Computed values

Task: estimate the rVV10 result for a free-standing 2D crystal of titanium ditelluride in R-3m (2 layers).
Answer: work function 5.01 eV
In experiments on TiTe2 (1T-CdI2 type, P-3m1), the work function is 5.5 eV ((001) face, very-low-energy electron diffraction).

Q: What does HSE06 give for Co-site Li (Li_Co) in PtCoO2 in R-3m (1 in 7)?
A: The density of states within about 0.4 eV of the Fermi level is 0.198 states/eV per atom.